DFT results

According to MS-PBEl, Pt5Cu (P-6m2) has a near-Fermi-level density of states (DOS, window half-width ≈ 0.2 eV) of 1.254 states/eV per atom. According to WC, cubic CuAg3 (Pm-3m, #221) (remark: doubtful) has a near-Fermi-level density of states (DOS, window half-width ≈ 0.2 eV) of 0.341 states/eV per atom. According to r²SCAN, Cu2GaAlO4 (P-3m1) (-0.8% biaxial strain in the (0001) plane) has an out-of-plane strain normal to (0001) of 0.291 %. According to TM, cubic PbPo (lead polonide) (Fm-3m, #225) has a heat of formation of -0.24 eV per atom. At the GW (G0W0@PBE) level, monoclinic ordered Ga0.4Sc0.6N (C2/m, #12) shows a computed minimum direct energy gap of 2.543 eV. According to HSE06, monoclinic HfAl2F8 (C2/m, #12) has a computed minimum direct energy gap of 3.925 eV and a hole eff. mass (directional harmonic avg.) of 2.065 mₑ. According to PET-MAD-S 1.6 (machine-learned potential), α-elemental chromium (+0.5% (001) biaxial strain) has a volume of 11.5 Å³/atom. In experiments on unstrained Cr (Im-3m), the volume is 11.99 Å³/atom (diffraction). According to r²SCAN, monoclinic Ti4N3SO (Cm, #8) (+0.8% (001) biaxial strain) has a near-Fermi-level density of states (DOS, window half-width ≈ 0.2 eV) of 0.404 states/eV per atom, a total energy per atom referenced to zero strain of 1.713 meV per atom and an average in-plane stress (tensile positive) of 3.113 GPa. According to PBEsol, hexagonal UCoGa (P-62m, #189) has a near-Fermi-level density of states (DOS, window half-width ≈ 0.2 eV) of 1.414 states/eV per atom, a degree of spin polarisation around EF of 49.08 % and a largest atomic spin magnetic moment of 1.031 Bohr magnetons. At the r²SCAN level, Mo4CoRh (F-43m) (on the lattice of Cr4CoRh) shows a ν_VRH of 0.372, a polycrystalline P-wave velocity of 8.245 km s⁻¹, a polycrystalline transverse sound velocity of 3.719 km s⁻¹ and a Debye temperature from elastic constants of 550.1 K. At the WC level, rhombohedral Pb4Zn3Se7 (R3m, #160) (remark: doubtful: it includes the strain energy of another functional's geometry) shows a heat of formation of -0.48 eV per atom. According to LDA, tetragonal RuCo2PdNi4 (P-4m2, #115) has a net spin moment of 0.54 μB per atom.